Computed values

Task: estimate the r²SCAN+rVV10 result for AgCuGaBS4 (P2221).
Answer: magnetic moment per atom 0.00 μ_B/atom

Q: What does DFT-HSE06 give for BaGeSiO5 (P212121, orthorhombic)?
A: The magnetic moment per atom is 0.00 μ_B/atom.

Q: What does DFT-r2SCAN give for La4Ru11Rh4GeAs48 (R-3)?
A: The magnetic moment per atom is 0.00 μ_B/atom.

Task: estimate the DFT-r2SCAN result for KNaNi2Rh2AlSi3 (P4mm, tetragonal).
Answer: magnetic moment per atom 0.00 μ_B/atom

Q: What does DFT-PBEsol give for NaV2O5 (P21/m, monoclinic)?
A: The magnetic moment per atom is 0.00 μ_B/atom.

Q: What does DFT-r2SCAN give for MnPtGe (P-62m, hexagonal) (remark: the magnetic order is undecided)?
A: The magnetic moment per atom is 0.00 μ_B/atom.
When MnPtGe (P-62c) is measured, the saturation moment per atom is 1.1 μB (powder, 1.8 K, SQUID magnetometry).

Q: What does DFT-r2SCAN give for Cs2Ga2O(BO3)2 (P-31c, trigonal)?
A: The magnetic moment per atom is 0.00 μ_B/atom.

Q: What does r²SCAN+rVV10 give for NiMnFeNbO6 (R3, rhombohedral)?
A: The magnetic moment per atom is 0.20 μ_B/atom.

Q: What does DFT-r2SCAN give for PrFeSi (P4/nmm, tetragonal) (remark: 4f moments left out)?
A: The magnetic moment per atom is 0.00 μ_B/atom.

Task: estimate the DFT-r2SCAN result for CaRh2Si2 (I4/mmm, tetragonal).
Answer: magnetic moment per atom 0.00 μ_B/atom

Task: estimate the DFT-r2SCAN result for germanium-III.
Answer: magnetic moment per atom 0.00 μ_B/atom

Task: estimate the DFT-r2SCAN result for Rb8CrMo7Sb8O48 (Cm, monoclinic).
Answer: magnetic moment per atom 0.00 μ_B/atom